{"compound": "In2Ga3AsSb4", "space_group": "R3m", "method": "r2SCAN+D3(BJ)", "atomic volume [Å³ per atom]": 29.6}
{"compound": "NiRh₄Ti₃", "space_group": "P4/mmm, #123", "method": "DFT-PBEsol", "atomic volume [Å³ per atom]": 13.8}
{"compound": "zirconium monoboride (ZrB)", "space_group": "Pnma, #62", "method": "DFT (r2SCAN)", "atomic volume [Å³ per atom]": 13.6}
{"compound": "Co₄WTi₅", "space_group": "P4/mmm, #123", "system": "at 2.5 GPa", "method": "EAM (force field)", "atomic volume [Å³ per atom]": 14.5}
{"compound": "SiH₂Br₂", "space_group": "C2/c, #15", "system": "at 4 GPa", "method": "rVV10", "atomic volume [Å³ per atom]": 17.4}
{"compound": "BiCoHf₃", "space_group": "P2₁/m, #11", "method": "PET-OMat-S (machine-learned potential)", "atomic volume [Å³ per atom]": 21.5}
{"compound": "ordered W₀.₆Mo₀.₄", "space_group": "Fmmm, #69", "system": "uniaxial strain ∥ [001]: -1.5%", "method": "DFT (LDA)", "atomic volume [Å³ per atom]": 15.3}
{"compound": "Co₅Ta₃", "space_group": "Cmmm, #65", "method": "EAM (force field)", "remark": "doubtful: it relaxed to a cell whose proportions differ from the given one's by over 8%", "atomic volume [Å³ per atom]": 13.1}
{"compound": "RhLiK₂F₆", "space_group": "Fm3̄m, #225", "method": "DFT (r2SCAN)", "atomic volume [Å³ per atom]": 12.8}
{"compound": "Sn₂ZnBeAs₄", "space_group": "I4̄2m, #121", "method": "PBEsol+D3", "atomic volume [Å³ per atom]": 22.9}
{"compound": "HfZrPdS6", "space_group": "P1", "system": "-2% biaxial strain in the (010) plane", "method": "rev-vdW-DF2", "atomic volume [Å³ per atom]": 20.2}
{"compound": "Sr3SnS", "space_group": "Pm-3m", "method": "MS2", "atomic volume [Å³ per atom]": 35.9}
{"compound": "FeSO4", "space_group": "C2/c", "method": "SevenNet-0 (machine-learned potential)", "atomic volume [Å³ per atom]": 14.9, "measured": "FeSO4 (Pnma): volume 11.81 Å³/atom (293 K, diffraction)"}
{"compound": "Ga3Al3As2Sb4", "space_group": "P3m1", "method": "DFT-PBEsol", "atomic volume [Å³ per atom]": 27.0}
{"compound": "BiAgCa", "space_group": "P6₃/mmc, #194", "method": "r2SCAN+SOC", "atomic volume [Å³ per atom]": 27.3}
{"compound": "C6H6Al2F2O4", "space_group": "P-1", "method": "SevenNet-0+D3(BJ) (machine-learned potential)", "atomic volume [Å³ per atom]": 10.1}